Simulation summary

Cs1 Li2 Rb1 Se2 [P4mm]; SevenNet-l3i5 (machine-learned potential); bulk modulus 19 GPa
Be1 Te3 Zn2 [P3m1], under 1.5 GPa pressure; PBEsol; volume 25.3 Å³/atom
Cs1 I1 O3 [Pmn2_1]; GW (G₀W₀@r2SCAN); onset of strong absorption (10 per μm) 4.974 eV; reflectance at 589 nm 10.45 %; refractive index at 589 nm 1.955; extinction coefficient at 589 nm 0.000; refractive index at 193 nm 2.144; extinction coefficient at 193 nm 0.822
Ge1 O8 Si1 Sn2 [I-4m2]; r2SCAN+D3(BJ)-ATM; static dielectric constant 14.0
O4 Sn1 Zr1 [P2_1/c]; TM; computed smallest direct gap 2.733 eV
Al3 Mn1 Rh2 [P4/mmm], -0.75% equibiaxial strain in (001); revTPSS; magnetic moment 0.39 μB/atom
Hf2TiNbN [P4/mmm]; PBEsol; density of states within about 0.2 eV of the Fermi level 0.654 states/eV per atom; shear modulus (Hill average) 91.38 GPa; Young's modulus (Hill average) 233.9 GPa; elastic constant C11 289.2 GPa; elastic constant C12 112.3 GPa; elastic constant C13 128.1 GPa
La1 Mg1 Sn2 [P4/mmm]; r2SCAN (remark: without LO-TO splitting); highest zone-center phonon 188 cm-1
Al1 Mo1 Nb2 [Ama2]; PBEsol; lowest optical phonon at the zone centre (negative if imaginary) 25.10 cm⁻¹
Ba1 Ga2 Pt1 Zn1 [I-4m2]; r2SCAN; volume 21.9 Å³/atom
CaNb2O6 [C2/m]; PBEsol; electron effective mass 1.17 m_e
C2 Hf1 Nb2 Ta1 [P3m1]; PET-OMAD-S (machine-learned potential); elastic constant C44 47.38 GPa; Poisson's ratio (Hill average) 0.325; longitudinal speed of sound in a polycrystal 5.011 km/s; transverse speed of sound in a polycrystal 2.549 km/s; elastic Debye temperature 350.8 K
La1 O9 Sr3 Y3 [R3]; r2SCAN; electron effective mass 0.45 m_e
Al2 S2 Te1 [I4_1md]; LDA; volume 24.0 Å³/atom
B2 Fe1 Mn1 [Amm2]; SevenNet-l3i5 (machine-learned potential); lowest optical phonon at the zone centre (negative if imaginary) 186.2 cm⁻¹
Al8 Cu1 Pt3 [Pm-3m]; MACE-MPA-0 (machine-learned potential); lowest optical phonon at the zone centre (negative if imaginary) 97.83 cm⁻¹
Ti [P6/mmm], +1.5% uniaxial strain along [0001]; HSE06; volume 17.1 Å³/atom [experiment: unstrained Ti (P63/mmc): volume = 17.66 Å³/atom (diffraction)]
Ag2 Ge1 S1 Te2 [Cmc2_1]; r2SCAN; volume 28.0 Å³/atom
Au2 Ge1 Hg1 S1 Se2 Te1 [P1], in the Ag2HgGeTeSSe2 lattice; HSE06 (remark: doubtful: this method may have relaxed the cell to another structure than the given one); computed smallest direct gap 1.526 eV
Cd3 Cl3 P1 [Pm]; RS-DDH; computed smallest direct gap 2.847 eV
Cu3 S2 Te2 V1 [Cmm2]; PBEsol (remark: without LO-TO splitting); highest zone-center phonon 429 cm-1
N1 Sb1 Te1 [P2_1/c], +3% equibiaxial strain in (001); PET-OMat-S+D3(BJ) (machine-learned potential) (remark: doubtful: it relaxed to a cell whose proportions differ from the given one's by over 8%); volume 35.1 Å³/atom
CrFe2Pd2 [I4/mmm]; LDA (remark: doubtful: the result may owe much to the strain of another method's geometry); density of states within about 0.2 eV of the Fermi level 1.171 states/eV per atom; spin polarisation near the Fermi level -16.15 %; largest spin moment on one atom 2.374 μB
Al1 As4 Ga3 In2 P2 [P1]; HSE06; density 4.827 g/cm³; mean distance to the nearest neighbour 2.447 Å; lattice constant a 7.021 Å; lattice constant b 7.026 Å; lattice constant c 7.780 Å; mean distance from Ga to its 4 nearest neighbours 2.439 Å